ordered CuIn$_{0.5}$Al$_{0.5}$O$_{2}$ (C2/m, monoclinic) by DFT-PBEsol -> shortest O nearest-neighbour distance 1.837 Å, d$_{max}$ from O to its first coordination shell 2.183 Å
GaIn$_{2}$As$_{3}$ (I$\bar{4}$m2, tetragonal), at the lattice parameters of In$_{2}$GaSb$_{3}$ by DFT-r2SCAN -> lowest ω$_{opt}$(Γ) (< 0 if imaginary) 55.63 cm⁻¹
Tl$_{3}$CdNa$_{4}$ (P$\bar{4}$m2, tetragonal), (100) plane strained biaxially by -3%, remaining dimensions unchanged by PET-OMAD-S (machine-learned potential) -> E$_{strained}$ − E$_{unstrained}$ 8.812 meV per atom, mean in-plane stress (negative in compression) -2.054 GPa
SnSeTe, freestanding sheet, at the lattice parameters of WSeTe by WC (remark: doubtful) -> average DOS within approximately ±0.2 eV of the Fermi level 0.510 states/eV per atom
B2 CoAl (Pm-3m) by DFT-PBE -> atomic volume 11.7 Å³/atom
NbTiCSi (R3m, rhombohedral) by DFT-PBEsol -> lattice constant a 3.049 Å, c 19.84 Å, mass density 5.640 g/cm^3, average nearest-neighbor distance 2.270 Å
PbSiBi2 (R3m) by PET-MAD-S 1.6 (machine-learned potential) -> K$_{0}$ 31 GPa
sodium nickel oxide (Cmcm, orthorhombic), ferromagnetic (001) sheets with alternating magnetization by DFT-PBEsol -> mass density 4.798 g/cm^3, average nearest-neighbor distance 2.007 Å [experiment: NaNiO2 (monoclinic low-temperature form, C2/m): density 4.72 g/cm³]
TaAl (P4/mmm) by DFT-r2SCAN -> K$_{0}$ 166 GPa
ordered Hf$_{0.25}$Zr$_{0.75}$Si$_{0.5}$Ge$_{0.5}$ (Pm, monoclinic) by vdW-DF-cx -> theoretical energy band gap 0.00 eV
ordered Mg$_{0.5}$Zn$_{0.5}$O (P$\bar{4}$m2, tetragonal), -2.4% (110) biaxial strain by PET-OMat-S (machine-learned potential) -> atomic volume 12.1 Å³/atom
ordered Ta$_{0.25}$Nb$_{0.75}$As$_{0.5}$P$_{0.5}$ (Cm, monoclinic), +2% (001) biaxial strain by DFT-PBEsol -> atomic volume 16.7 Å³/atom
PdCoGeSi (P4mm) by SevenNet-l3i5 (machine-learned potential) (remark: doubtful: it relaxed to a cell whose proportions differ from the given one's by over 8%) -> Hill shear modulus 31.56 GPa, E$_{Hill}$ 87.70 GPa, Poisson's ratio from the Hill-averaged bulk and shear moduli 0.389, polycrystalline P-wave velocity 4.693 km s⁻¹, transverse acoustic velocity v$_{T}$ in polycrystalline form 1.998 km s⁻¹, θ$_{D}$ from elastic constants 279.2 K
AlBP$_{2}$ (P$\bar{3}$m1, trigonal) by PBE+D4 -> atomic volume 14.2 Å³/atom
FeMnGe (P6$_{3}$/mmc, hexagonal), +1% (0001) biaxial strain by DFT (LDA) -> average DOS within approximately ±0.2 eV of the Fermi level 0.806 states/eV per atom, degree of spin polarisation around E$_{F}$ 4.62 %, highest spin magnetic moment among all atomic sites 2.036 Bohr magnetons, E$_{strained}$ − E$_{unstrained}$ 3.710 meV per atom, mean in-plane stress (negative in compression) 5.298 GPa
CaCu5-type Co$_{5}$Y by SCAN -> total magnetic moment per atom 1.30 Bohr magnetons per atom [experiment: saturation moment per atom 1.283 μB (powder, 4.24 K, magnetization in fields up to 70 kOe)]
AlB3N4 (P3m1), +2% biaxial strain in the (11-20) plane by PET-MAD-S 1.6 (machine-learned potential) -> E$_{strained}$ − E$_{unstrained}$ 13.61 meV per atom, mean in-plane stress (negative in compression) 14.93 GPa
GaAgCs$_{2}$Cl$_{6}$ (P$\bar{3}$m1, trigonal), uniaxial ε_[0001] = +2.4%, ε$_{⊥}$ = 0 by DFT-PBE -> m$_{e}$* 0.73 m₀
yttrium orthoferrite (P6$_{3}$/mmc, hexagonal) by DFT-r2SCAN (remark: not the ground state) -> theoretical energy band gap 0.24 eV [experiment: YFeO3 (Pnma): band gap 2.6 eV]
WTaN$_{2}$ (P3m1, trigonal), +1% strain applied along the [0001] axis by DFT-r2SCAN -> lattice constant a 3.038 Å, c 6.234 Å, mass density 13.09 g/cm^3, average nearest-neighbor distance 1.976 Å, shortest Ta nearest-neighbour distance 1.985 Å, d$_{max}$ from Ta to its first coordination shell 2.080 Å
Ba3HfZrSnO9 (Amm2) by MACE-MPA-0 (machine-learned potential) -> Hill shear modulus 87.48 GPa, E$_{Hill}$ 218.6 GPa
AgNiAsI (R3m) by PET-OMat-S (machine-learned potential) -> atomic volume 22.4 Å³/atom
ordered Ta$_{0.5}$Nb$_{0.5}$SbO$_{5}$ (Pm, monoclinic) by DFT-PBE -> atomic volume 14.1 Å³/atom
Sc$_{8}$P$_{3}$I$_{3}$ (C2/m, monoclinic), -1% strain applied along the [001] axis by DFT-PBE -> d$_{max}$ from Sc to its first coordination shell 3.310 Å, strain averaged over the two transverse directions 0.264 %
AlB2-type lutetium diboride (P6/mmm, hexagonal) by PBE+rVV10L -> lowest ω$_{opt}$(Γ) (< 0 if imaginary) 355.2 cm⁻¹
thorium germanate (I4$_{1}$/a, tetragonal) by r2SCAN+D3(BJ) -> lowest ω$_{opt}$(Γ) (< 0 if imaginary) 112.7 cm⁻¹, mean electronic dielectric constant ε$_{∞}$ 4.111, directionally averaged long-wavelength refractive index 2.027, birefringence n$_{∥}$ − n$_{⊥}$ relative to the optic axis 0.002 [experiment: ThGeO4 (I41/amd): refractive index 1.954 (at 589 nm, along c, polarizing microscope)]
ordered Hg$_{0.5}$Zn$_{0.5}$Se$_{0.5}$Te$_{0.5}$ (R3m, rhombohedral), +2% strain applied along the [11$\bar{2}$0] axis by DFT-PBE -> lowest ω$_{opt}$(Γ) (< 0 if imaginary) 29.49 cm⁻¹
ordered InSe$_{0.5}$S$_{0.5}$ (P$\bar{6}$m2, hexagonal) by PBE+D3(BJ) -> elastic stiffness coefficient c$_{13}$ 13.81 GPa, elastic stiffness coefficient c$_{33}$ 35.96 GPa, elastic stiffness coefficient c$_{44}$ 10.35 GPa, Poisson's ratio from the Hill-averaged bulk and shear moduli 0.271
Al$_{2}$Cu$_{2}$Ni (R3m, rhombohedral), at the lattice parameters of AgCu$_{2}$Al$_{2}$ by DFT-PBEsol -> average DOS within approximately ±0.2 eV of the Fermi level 0.513 states/eV per atom, intraband plasma frequency ω$_{p}$ (isotropic average) 5.595 eV, intraband plasma frequency ω$_{p}$ (E ∥ ab) 5.681 eV, bare c-axis plasma frequency ω$_{p}$,c 5.418 eV, orientation-averaged ρλ product 9.900 10⁻¹⁶ Ω m², basal-plane ρλ 8.877 10⁻¹⁶ Ω m²
ordered W$_{0.25}$Mo$_{0.75}$Se$_{0.25}$Te$_{1.75}$ (P3m1, trigonal), -0.75% (0001) biaxial strain by rVV10 -> direction-averaged hole mass m$_{h}$ (harmonic mean) 1.438 m₀, E$_{strained}$ − E$_{unstrained}$ 1.322 meV per atom, mean in-plane stress (negative in compression) -1.107 GPa
C15 Pd$_{2}$Ca (Fd$\bar{3}$m, cubic) by DFT-PBE -> average DOS within approximately ±0.2 eV of the Fermi level 0.570 states/eV per atom
lithium bromide, freestanding sheet by DFT-PBEsol (remark: doubtful) -> mean bond length between the Li site and its 7 nearest neighbours 2.844 Å